First-principles data

Ba3Zn2AlSi3 (P-62m) / r²SCAN / net magnetization 0.00 μB per atom
SbIBr2Cl6 (C2) / r2SCAN+D4 / atomic volume 35.6 Å^3/atom
Gd3Au3Bi4 (I-43d) / r²SCAN / modulus of elasticity in shear 36 GPa / tensile modulus 94 GPa
YBeO2F (Cmcm) / r²SCAN / formation energy from the elements -3.52 eV atom⁻¹
NaNiMnO4 (P-1) / r2SCAN+rVV10 / formation energy from the elements -1.77 eV atom⁻¹
NaAgHg2F6 (R3) / r2SCAN+rVV10 / bulk modulus B0 53 GPa
CON2S2 (P-1) / r2SCAN+D4 / net magnetization 0.00 μB per atom
EuTi2As2 (I4/mmm) / GGA-PBE / atomic volume 20.6 Å^3/atom
LuPt (Pm-3m) / GGA-PBE / formation energy from the elements -1.23 eV atom⁻¹ [experiment: LuPt (Pnma): formation enthalpy -236.8 kJ/mol (298 K, high temperature calorimetry)]
zircon scandium vanadate / r²SCAN / ρ_calc 3.78 g/cm³ / E_coh per atom 6.48 eV atom⁻¹ [experiment: density 3600 kg/m³, or 3.6 g/cm³]
NaCdBi (Pnma) / r²SCAN / atomic volume 28.8 Å^3/atom
Ca3SiO (Pm-3m) / r2SCAN+rVV10 / atomic volume 20.5 Å^3/atom [experiment: Ca3SiO (Pnma): volume 20.98 Å³/atom (diffraction)]
NaCuTe (Pnma) / HSEsol / atomic volume 21.4 Å^3/atom [experiment: NaCuTe (P4/nmm): volume 22.73 Å³/atom (diffraction)]
AsI3 (P212121) / r2SCAN+D4 / net magnetization 0.00 μB per atom
TiPdSn (P63/mmc) / r²SCAN / maximum atomic magnetic moment μ_max 0.97 Bohr magnetons / magnetization 0.00 T / Fermi-level spin polarization magnitude 0.0 % / energy change from FM to the most stable non-FM ordering -18 meV per magnetic atom
KNa2BN2 (I4/mmm) / r2SCANh / net magnetization 0.00 μB per atom